First-principles data

[DFT-r2SCAN] InGa3N3As [Cm]: average volume per atom = 14.7 Å³ per atom
[MACE-MPA-0 (machine-learned potential)] BaNi₃O₄ [Cmmm] (remark: doubtful: it relaxed to a cell whose proportions differ from the given one's by over 8%): Voigt–Reuss–Hill shear modulus = 33.08 GPa, Young's modulus (Voigt–Reuss–Hill average) = 85.47 GPa, Poisson's ratio from the Hill-averaged bulk and shear moduli = 0.292, polycrystalline longitudinal sound velocity = 4.732 km s⁻¹, S-wave velocity of the polycrystalline material = 2.565 km s⁻¹, elastic Debye temperature θD = 341.2 K
[DFT-r2SCAN] IrCuAl2 [P-6m2] (remark: without LO-TO splitting): highest optical phonon frequency at Γ = 352 cm⁻¹
[DFT-PBEsol] ScPdNiGa [F-43m], lattice parameters set to TiPdNiGa values: net magnetic moment μ = 0.00 μ_B/atom
[EAM (force field)] Ta3Mo3Pt2 [R32]: Voigt–Reuss–Hill shear modulus = 81.89 GPa, Young's modulus (Voigt–Reuss–Hill average) = 219.7 GPa, ω_max(Γ) of the simulation cell = 287.9 cm⁻¹, mixing enthalpy with respect to Pm-3n Mo₃Pt and Pm-3n Ta₃Pt = -56.64 meV atom⁻¹, Poisson's ratio from the Hill-averaged bulk and shear moduli = 0.342, polycrystalline longitudinal sound velocity = 4.766 km s⁻¹
[DFT (LDA)] Ga₄NP₂Sb [P-4m2]: density of states N(E) averaged over approximately EF ± 0.2 eV = 0.114 states/eV per atom
[MS-PBEl] Nb₂WMo₄ [R3m]: density of states N(E) averaged over approximately EF ± 0.2 eV = 0.465 states/eV per atom
[DFT-r2SCAN] Ti4PtLi [P4/mmm], -2.4% biaxial strain in the (110) plane (remark: without LO-TO splitting): highest optical phonon frequency at Γ = 416 cm⁻¹
[DFT-PBEsol] Ti₄PtCu [P4/mmm]: formation energy from the elements = -0.40 eV atom⁻¹
[PBEsol+SOC] rhombohedral LaNiO₃: calculated energy gap = 0.00 eV; vs experimental value: band gap = 0 eV (a metal, no gap)
[GAM] Zr₆WPt [I4/mmm], -0.8% uniaxial deformation along [110]: average volume per atom = 21.1 Å³ per atom
[r2SCAN+SOC] In₂GaAlSb₄ [R3m]: calculated energy gap = 0.00 eV
[PET-MAD-S 1.6 (machine-learned potential)] BaYAgS₂Te [Cmcm]: formation energy from the elements = -1.74 eV atom⁻¹
[DFT-r2SCAN] In₃AlO₆ [P-6m2], -0.8% uniaxial deformation along [11-20]: elastic strain energy = 0.408 meV atom⁻¹, uniaxial stress (+ tensile, − compressive) = -1.253 GPa
[EAM (force field)] CsCl-type AuMg, (001) in-plane biaxial strain of +2.25% (remark: without LO-TO splitting): highest optical phonon frequency at Γ = 265 cm⁻¹
[DFT-HSE06] Zr₃MoRu₂ [P4/mmm]: lowest ω_opt(Γ) (< 0 if imaginary) = 87.28 cm⁻¹
[DFT-r2SCAN] wolframite-type scandium tantalate (remark: without LO-TO splitting): highest optical phonon frequency at Γ = 831 cm⁻¹
[SOGGA11] NbPt2 [Immm], +1.6% biaxial strain in the (001) plane: density of states N(E) averaged over approximately EF ± 0.2 eV = 0.583 states/eV per atom, average Fermi velocity = 5.948 10⁵ m/s, elastic strain energy = 10.80 meV atom⁻¹, mean in-plane stress σ∥ (positive = tensile) = 7.014 GPa
[rVV10] Hg₂Cl₃I [Pmm2]: ω_max(Γ) of the simulation cell = 251.9 cm⁻¹
[HISS] InGa₂B₂Sb₅ [R3m], under an applied pressure of 1.5 GPa: average volume per atom = 24.5 Å³ per atom
[PET-OMat-S (machine-learned potential)] CaRhP [P6₃/mmc]: single-crystal elastic constant C44 = 30.92 GPa, Poisson's ratio from the Hill-averaged bulk and shear moduli = 0.300, polycrystalline longitudinal sound velocity = 5.602 km s⁻¹, S-wave velocity of the polycrystalline material = 2.995 km s⁻¹, elastic Debye temperature θD = 368.4 K
[DFT-PBEsol] InGeS [P4/nmm]: calculated density = 5.898 g/cm3, mean NN distance = 2.678 Å, a = 3.725 Å, c-axis length = 8.909 Å, In-site bond length averaged over the 9 nearest neighbours = 2.991 Å
[DFT-HSE06] β-copper(I) tetraiodomercurate(II), -3% uniaxial deformation along [001] (remark: without LO-TO splitting): highest optical phonon frequency at Γ = 128 cm⁻¹
[DFT-PBEsol] AgCuCdSiSe₄ [I-4]: average volume per atom = 23.4 Å³ per atom
[DFT-HSE06] Lu4PAsBiSb [P2/m], on the lattice of Sc4PAsBiSb: density of states N(E) averaged over approximately EF ± 0.2 eV = 0.112 states/eV per atom
[MACE-MPA-0 (machine-learned potential)] ZnAl2Te4 [P4/nbm]: average volume per atom = 29.7 Å³ per atom
[DFT-r2SCAN] Ti₃TaC₂As₂ [P3m1]: a = 3.246 Å, c-axis length = 11.83 Å, calculated density = 7.670 g/cm3, mean NN distance = 2.293 Å
[mBJ] LiCuTe [F-43m]: conduction-band effective mass = 0.22 m0
[HISS] LaInSe₂ [Pmn2₁]: lowest ω_opt(Γ) (< 0 if imaginary) = 39.75 cm⁻¹
[DFT-HSE06] Ga5PN3Sb [R3m]: formation energy from the elements = -0.16 eV atom⁻¹
[DFT-HSE06] Sc₃InN₄ [I4/mmm], -2% uniaxial deformation along [001]: calculated energy gap = 1.67 eV
[r2SCAN+SOC] Ca4N2HI [R-3m]: conduction-band effective mass = 0.77 m0